Task: estimate the DFT (LDA) result for tetragonal SrNi$_2$Ga$_2$ (101) [#139] (11.5 Å film).
Answer: work function 4.32 eV

Q: What does DFT-r2SCAN give for rhenium at the gallium position (Re$_{\mathrm{Ga}}$) in GaN (6.25% Re)?
A: The lattice constant a is 3.203 Å, the lattice constant c is 5.189 Å, the mean distance from the doped site to its 4 nearest neighbours is 2.030 Å and the change in volume per atom is 1.316 %.

Task: estimate the HSE06+BSE result for Pb2Zr3O8 [C2/m].
Answer: refractive index at 589 nm with excitons 2.297

Q: What does DFT-HSE06 give for a neutral Rh vacancy (site 2 of 4) in Ca2ScRh7P3 [I-4m2] (26-atom cell)?
A: The density of states within about 0.4 eV of the Fermi level is 0.449 states/eV per atom.

Task: estimate the DFT-PBEsol result for a neutral missing scandium atom (V$_{\mathrm{Sc}}$) (site 2 of 2) in trigonal LaLuSc$_2$Se$_6$ [#156] (30-atom cell).
Answer: mean outward shift of the defect site's first shell of neighbours 0.021 Å and largest shift of a host atom 0.208 Å

Q: What does DFT-r2SCAN give for the (110) surface of CoPtNi2 [P4mm] (3.7 Å film)?
A: The magnetic moment is 1.04 μB/atom.

Q: What does HSE03 give for a neutral missing scandium atom (V$_{\mathrm{Sc}}$) (14-fold site) in rhombohedral Sc$_4$Zn$_3$Al [#166] (32-atom cell)?
A: The density of states within about 0.4 eV of the Fermi level is 0.595 states/eV per atom.

Q: What does MS0 give for rhombohedral Y$_2$N (10-11) [#166] (8.9 Å film)?
A: The density of states within about 0.2 eV of the Fermi level is 0.871 states/eV per atom.

Task: estimate the HSE06+D3(BJ) result for iodine at the selenium position (I$_{\mathrm{Se}}$) in skippenite (Bi$_2$Se$_2$Te) (1 in 14).
Answer: calculated widest gap near the Fermi level 1.101 eV and calculated gap between filled and empty levels 0.000 eV
Measurements on undoped Bi2Se2Te (alloy, R-3m) find a band gap of 0.25 eV (ARPES at 10-80 K).

Q: What does r²SCAN+rVV10 give for trigonal CdHgTe$_2$ (11-20) [#156] (6.9 Å film)?
A: The electron affinity is 3.84 eV.

Task: estimate the SevenNet-l3i5 (machine-learned potential) result for selenium at the arsenic position (Se$_{\mathrm{As}}$) (site 2 of 3) in rhombohedral Ga$_4$Al$_2$PAs$_5$ [#146] (1 in 20).
Answer: substitution energy -0.49 eV

Q: What does sX-LDA give for sulfur at the carbon position (S$_{\mathrm{C}}$) in trigonal Sc$_3$C$_2$ [#164] (1 in 14)?
A: The density of states within about 0.4 eV of the Fermi level is 0.365 states/eV per atom.

Q: What does BEEF-vdW give for a neutral native gallium interstitial (Ga$_{\mathrm{i}}$) in monoclinic In$_5$GaAs$_3$Sb$_3$ [#8] (36-atom cell, from the pure elements) (remark: doubtful: it includes the strain energy of another functional's geometry)?
A: The formation energy is 1.20 eV.

Q: What does WC give for tetragonal YFeCrSi$_2$ (100) [#119] (5.8 Å film) (remark: doubtful: it includes the strain energy of another functional's geometry)?
A: The surface energy is 2.32 J/m2.

Q: What does DFT (LDA) give for a neutral Ni-on-Al antisite (14-fold site) in MgNi4Al8 [C2/m] (26-atom cell, from the pure elements) (remark: doubtful: it includes the strain energy of another functional's geometry)?
A: The formation energy is 0.15 eV.

Q: What does DFT-r2SCAN give for Sc2Al3Si2 [C2/m]?
A: The bulk modulus is 102 GPa.

Q: What does DFT-HSE06 give for a neutral Zr vacancy (site 2 of 2) in Zr3V2C5 [C2/m] (30-atom cell)?
A: The density of states within about 0.4 eV of the Fermi level is 0.187 states/eV per atom.

Task: estimate the HSE03 result for hexagonal ScSH (11-20) [#187] (6.9 Å film).
Answer: ionization potential 5.74 eV

Task: estimate the DFT-r2SCAN result for a neutral native sulfur interstitial (S$_{\mathrm{i}}$) in triclinic Pt$_4$S$_2$Se$_3$Te$_3$ [#1] (24-atom cell, from the pure elements) (remark: doubtful: it includes the strain energy of another functional's geometry).
Answer: formation energy 1.46 eV

Q: What does DFT-PBEsol give for tetragonal Nb$_2$Pd (101) [#140] (9.9 Å film)?
A: The surface energy is 2.36 J/m2.

Q: What does MEAM (force field) give for monoclinic Pd$_3$Ni$_7$ [#12]?
A: The lowest optical phonon at the zone centre (negative if imaginary) is 111.7 cm⁻¹.

Q: What does DFT-PBEsol give for trigonal CsKNa$_2$Te$_2$ (10-10) [#164] (9.3 Å film)?
A: The calculated band gap is 1.30 eV.

Q: What does DFT-r2SCAN give for bismuth at the niobium position (Bi$_{\mathrm{Nb}}$) in cubic NbRu$_2$Al [#225] (1 in 8)?
A: The density of states within about 0.4 eV of the Fermi level is 0.066 states/eV per atom.

Task: estimate the r²SCAN+D3(BJ) result for a neutral P-on-Al antisite (next to 3 As and 1 P) in GaAl3P2As2 [R3m] (32-atom cell, from the pure elements).
Answer: formation energy 3.14 eV

Task: estimate the DFT-r2SCAN result for the (11-20) surface of Fe3Co3Ni [R3m] (6.2 Å film).
Answer: work function 4.12 eV

Q: What does HSEsol give for trigonal CoAuIn [#156]?
A: The density of states within about 0.2 eV of the Fermi level is 0.252 states/eV per atom, the spin polarisation near the Fermi level is -21.40 % and the largest spin moment on one atom is 1.946 μB.

Q: What does DFT-HSE06 give for neutral antisite gold on the platinum sublattice (Au$_{\mathrm{Pt}}$) (site 2 of 3) in orthorhombic Mg$_2$Pt$_5$Au [#55] (32-atom cell, from the pure elements) (remark: doubtful: it includes the strain energy of another functional's geometry)?
A: The formation energy is 0.24 eV.

Q: What does DFT-PBEsol give for a neutral missing magnesium atom (V$_{\mathrm{Mg}}$) (site 1 of 2) in tetragonal Mg$_4$AgIn$_5$ [#123] (40-atom cell, from the pure elements)?
A: The formation energy is 0.65 eV.

Task: estimate the DFT-PBEsol result for antimony at the chromium position (Sb$_{\mathrm{Cr}}$) in tetragonal LaCr$_2$Si$_2$C [#123] (1 in 8).
Answer: substitution energy 4.18 eV

Task: estimate the DFT-PBEsol result for rhombohedral Ti$_4$Ir$_2$Co [#166].
Answer: bulk modulus 187 GPa

Task: estimate the PET-MAD-S 1.6 (machine-learned potential) result for orthorhombic Pd$_2$SnP [#62].
Answer: volume 17.9 Å³/atom

Q: What does r²SCAN+D3(BJ)-ATM give for a neutral missing sulfur atom (V$_{\mathrm{S}}$) (site 3 of 8) in monoclinic MgCd$_4$Zn$_3$S$_8$ [#6] (32-atom cell, from the pure elements) (remark: doubtful: it includes the strain energy of another functional's geometry)?
A: The formation energy is 3.81 eV.